DFT results

Crystal, Symmetry, experimental value, Method, Average volume per atom [Å³/atom]
ordered Hf0.25Zr1.75O, "Cm, monoclinic", -, MACE-MPA-0 (machine-learned potential), 16.2
Ga5InN6, "C2, monoclinic", -, r2SCAN, 12.1
BiTeY2, "R-3m, rhombohedral", -, MACE-MPA-0 (machine-learned potential), 30.6
BiCaIO2, "I4mm, tetragonal", -, HSE06, 21.6
CrMo4V4, "C2/m, monoclinic", -, r2SCAN, 14.1
Na4O5U, "I4/m, tetragonal", -, HSE06, 13.2
ordered W0.5Mo0.5Pd2, "P4/mmm, tetragonal", -, PET-OMat-S (machine-learned potential), 15.3
Ca3IrSn3, "C2/m, monoclinic", -, r2SCAN, 26.7
Gd3O12Sc4Y, "Pm, monoclinic", -, r2SCAN, 12.4
ordered PbS0.25Se0.75, "C2/m, monoclinic", -, LDA, 26.4
Al4Cu4In3Sc4Sn, "Immm, orthorhombic", -, HSE06, 18.1
CoNiZr4, "Cmme, orthorhombic", -, PBEsol, 17.6
In3AlN2P2, Pm, -, r2SCAN, 20.7
Mg4ZnIn5, P4/mmm, -, PET-MAD-S 1.6 (machine-learned potential), 21.9
lanthanum oxide, "R-3c, rhombohedral", La2O3 (Ia-3): volume 18.62 Å³/atom (diffraction), MACE-MPA-0 (machine-learned potential), 17.8
Ag3AuIn3Ni2Pd6, "Cm, monoclinic", -, r2SCAN, 16.7
Pd7AlGe2, I4/mmm, -, PBEsol, 15.3
Co4PtRh2, "R3m, rhombohedral", -, PET-OMat-S (machine-learned potential), 12.8
iron platinum, "C2/m, monoclinic", FePt (P4/mmm): volume 13.70 Å³/atom (diffraction), CHGNet 0.3.0 (machine-learned potential), 13.7
MgMn5Se6, "P-62m, hexagonal", -, r2SCAN, 24.4
Co2Ge4NiPt, "Pm, monoclinic", -, PBEsol, 13.7
SSb2Te2, "R-3m, rhombohedral", -, HSE06+D3, 29.3
CoO6Pt2, "P-31m, trigonal", -, PBEsol, 10.2
Cu2LaO4Sc, "C2/m, monoclinic", -, r2SCAN, 15.5
CaSnTeO6, P312, -, r2SCAN, 13.4
Z-phase CrNTa, "P4/nmm, tetragonal", -, PBEsol, 10.9
Cu5Ni3Pt3W, "Cm, monoclinic", -, SevenNet-l3i5 (machine-learned potential), 13.0
AsC4Nb8PZn2, "Imm2, orthorhombic", -, MACE-MPA-0 (machine-learned potential), 14.5
AgAs2NaRa, "F222, orthorhombic", -, HSE06, 25.7
AuGe2Zr, "P4/nmm, tetragonal", -, PBEsol, 17.7
BiSb3Se4Te2, Cm, -, r2SCAN+D3(BJ), 29.5
AuBaGeIn2, "I4mm, tetragonal", -, r2SCAN, 25.9